Simulation summary

r2SCAN+D3(BJ) gives ordered Ga0.5Al0.5Sb0.5As0.5 (R3m, rhombohedral) a calculated band gap of 0.80 eV. PBEsol gives the (110) surface plane of Ni-Cu-Zn compound Ni2CuZn3 (P4/mmm, tetragonal) (5.7 Å slab) (remark: doubtful) a density of states within about 0.2 eV of the Fermi level of 0.434 states/eV per atom. PBE gives Co2LiCuO8 (Immm) (remark: doubtful: it includes the strain energy of another functional's geometry) an energy of formation of -0.55 eV/atom. HSE06@PBE gives ordered W0.25Mo0.75Te2 (Pmm2, orthorhombic) a calculated widest gap near the Fermi level of 1.117 eV and a calculated gap between filled and empty levels of 1.117 eV. CHGNet 0.3.0 (machine-learned potential) predicts that siderite (FeCO3) has a volume of 10.2 Å³/atom. Experiment gives it a volume of 9.76 Å³/atom (diffraction). LDA predicts that the neutral V_Sc defect in ordered Sc0.5Al0.5N (R-3m, rhombohedral) (32-atom supercell under +2% (0001) biaxial strain ({111} of the parent cubic lattice)) has a mean outward shift of the defect site's first shell of neighbours of 0.104 Å and a largest shift of a host atom of 0.112 Å. PBE predicts that the Ca-Mg-Pt-Pd compound Ca2MgPtPd (Imm2, orthorhombic) has an energy of formation of -0.77 eV/atom. PBE predicts that Nb substituting for Ti in a sheet of CdTiCl6 (1 in 4) has an electron affinity of 5.56 eV. PBEsol predicts that the neutral V_Al defect (site 2 of 2) in InGaAlN3 (indium gallium aluminum nitride) (P3m1, trigonal) (36 atoms/cell) (remark: doubtful: the moment doesn't fit the electron count, so bands are partly filled on this k-mesh) has a net spin moment of the cell of 2.499 μB and a largest spin moment on one atom of 0.449 μB. PBE gives the neutral V_Mg defect (4-fold site) in Mg3H2Cl4 (I4/mmm, tetragonal) (pure-element reservoirs, 36-atom supercell) (remark: doubtful: it includes the strain energy of another functional's geometry) a defect formation energy of 5.96 eV. PBEsol gives FeCoPtNi (Pmm2) a net moment of 1.36 μB/atom. Measurements on Fe0.25Co0.25Ni0.25Pt0.25 (alloy, Fm-3m) find a saturation moment per atom of 1.464 μB (magnetization isotherm at 50 K). PBE+D3(BJ) predicts that a sheet of HfSn2S6 (hafnium tin sulfide) (C2/m, monoclinic) (thickness of 2 layers) has a mean electron mass of 1.09 m_e. PBE gives the N_C defect (site 2 of 3) in SnGe2C3 (Cc, monoclinic) (substitution level 1/18) (remark: doubtful: it includes the strain energy of another functional's geometry) a substitution energy of -0.10 eV. PBE+D3(BJ) gives a sheet of TiRhCl6 (titanium rhodium chloride) (C2, monoclinic) (thickness of 2 layers) an electron affinity of 5.26 eV. r2SCAN gives a sheet of Zr2TiSnS5Se3 an electron affinity of 5.96 eV. PBE+D3(BJ) gives the Fe_Mo defect in ordered W0.5Mo0.5SSe (P-6m2, hexagonal) (substitution level 1/4) a net spin moment of the cell of 2.028 μB and a largest spin moment on one atom of 1.846 μB. rVV10 gives a sheet of 3R-MoTe2 (1L nanosheet) a cleavage energy of 0.44 J/m2. HSE06 predicts that the (11-20) surface plane of InGa2SbAs2 (P3m1, trigonal) (10.7 Å slab) has a calculated smallest direct gap of 1.306 eV. LDA gives the (010) surface plane of TiCoNi2Si2 (titanium cobalt nickel silicide) (Pmc2_1, orthorhombic) (13.7 Å slab) a density of states within about 0.2 eV of the Fermi level of 0.833 states/eV per atom. r2SCAN gives TiVGeSi3 (C222) a density of states within about 0.4 eV of the Fermi level of 0.346 states/eV per atom. vdW-DF-cx predicts that the (0001) surface of Cu3Sn (P63/mmc) (6.4 Å film) has a work function of 4.68 eV. r2SCAN gives the (11-20) surface plane of Cd2ZnS2Se (P3m1, trigonal) (8.3 Å slab) an electron affinity of 4.10 eV. SCAN gives the H_O defect (next to 1 Ge and 2 Sn) in ordered Sn0.5Ge0.5O2 (P2/c, monoclinic) (substitution level 1/16) (remark: doubtful: it includes the strain energy of another functional's geometry) a substitution energy of 4.83 eV. r2SCAN predicts that ordered Sn0.5Ge0.5S0.5Se0.5 (R3m, rhombohedral) has an energy of formation of -0.28 eV/atom.